{"formula": "fluorite-type TiH2", "case": "(001) plane strained biaxially by +2%", "xc": "DFT (PBEsol)", "remark": "doubtful", "mean magnitude of the group velocity on the Fermi surface [10⁵ m/s]": 2.195}
{"formula": "CoTe", "sg": "P63/mmc", "xc": "DFT (r2SCAN)", "mean magnitude of the group velocity on the Fermi surface [10⁵ m/s]": 3.603}
{"formula": "NiMo", "sg": "Pm-3m", "xc": "DFT (PBEsol)", "remark": "doubtful", "mean magnitude of the group velocity on the Fermi surface [10⁵ m/s]": 3.278}
{"formula": "Ag2Cd", "sg": "R-3m", "xc": "revPBE", "remark": "doubtful", "mean magnitude of the group velocity on the Fermi surface [10⁵ m/s]": 11.75}
{"formula": "AlAg", "sg": "P3m1", "case": "on the lattice of AlCu", "xc": "DFT (PBEsol)", "remark": "doubtful", "mean magnitude of the group velocity on the Fermi surface [10⁵ m/s]": 7.413}
{"formula": "Ti", "sg": "P6/mmm", "xc": "DFT (PBEsol)", "mean magnitude of the group velocity on the Fermi surface [10⁵ m/s]": 2.354, "Hill-averaged shear modulus GH [GPa]": 64.36, "Hill Young's modulus EH [GPa]": 163.7, "single-crystal elastic constant C11 [GPa]": 205.9, "single-crystal elastic constant C12 [GPa]": 86.69, "single-crystal elastic constant C13 [GPa]": 57.84, "expt.": "shear modulus 60 GPa (polycrystal, resonant ultrasound), Young's modulus 152 GPa (polycrystal, resonant ultrasound), C11 178.9 GPa (300 K, measured polycrystal stiffness), C12 90.2 GPa (300 K, measured polycrystal stiffness), C13 60.8 GPa (300 K, measured polycrystal stiffness)"}
{"formula": "IrCuAl2", "sg": "P4/mmm", "xc": "DFT (r2SCAN)", "remark": "doubtful", "mean magnitude of the group velocity on the Fermi surface [10⁵ m/s]": 7.120}
{"formula": "hexagonal close-packed Ag", "case": "starting from hexagonal close packing", "xc": "DFT (r2SCAN)", "remark": "doubtful", "mean magnitude of the group velocity on the Fermi surface [10⁵ m/s]": 13.32, "energy relative to the face-centred cubic (fcc) structure [meV atom⁻¹]": -1.15}
{"formula": "α-NiS", "sg": "P63/mmc", "xc": "DFT (r2SCAN)", "remark": "doubtful", "mean magnitude of the group velocity on the Fermi surface [10⁵ m/s]": 3.215}
{"formula": "NiTe", "sg": "P63/mmc", "case": "lattice fixed to that of PdTe", "xc": "DFT (LDA)", "mean magnitude of the group velocity on the Fermi surface [10⁵ m/s]": 4.565, "maximum atom-resolved spin moment [μ_B]": 0.000}
{"formula": "Ag2CuSn", "sg": "I-4m2", "xc": "DFT (PBEsol)", "remark": "doubtful", "mean magnitude of the group velocity on the Fermi surface [10⁵ m/s]": 9.373}
{"formula": "TaTiMo", "sg": "P3m1", "case": "lattice fixed to that of TaWMo", "xc": "optB88-vdW", "remark": "doubtful", "mean magnitude of the group velocity on the Fermi surface [10⁵ m/s]": 3.096}
{"formula": "In2NSb", "sg": "R3m", "xc": "DFT (PBEsol)", "remark": "doubtful", "mean magnitude of the group velocity on the Fermi surface [10⁵ m/s]": 4.989}
{"formula": "Au2AgIn", "sg": "P3m1", "xc": "DFT (PBE)", "mean magnitude of the group velocity on the Fermi surface [10⁵ m/s]": 10.39}
{"formula": "NaPd", "sg": "Fd-3m", "xc": "DFT (r2SCAN)", "mean magnitude of the group velocity on the Fermi surface [10⁵ m/s]": 5.103, "Drude plasma energy ħω_p averaged over directions [eV]": 4.476, "product of resistivity and electron mean free path, averaged over directions [10⁻¹⁶ Ω m²]": 15.64}
{"formula": "Ag2In", "sg": "R-3m", "xc": "DFT (PBE)", "mean magnitude of the group velocity on the Fermi surface [10⁵ m/s]": 11.59, "Drude plasma energy ħω_p averaged over directions [eV]": 8.652, "ωp (basal plane) [eV]": 8.831, "c-axis unscreened plasma energy [eV]": 8.283, "product of resistivity and electron mean free path, averaged over directions [10⁻¹⁶ Ω m²]": 8.612, "ρλ figure of merit for basal-plane transport [10⁻¹⁶ Ω m²]": 8.075}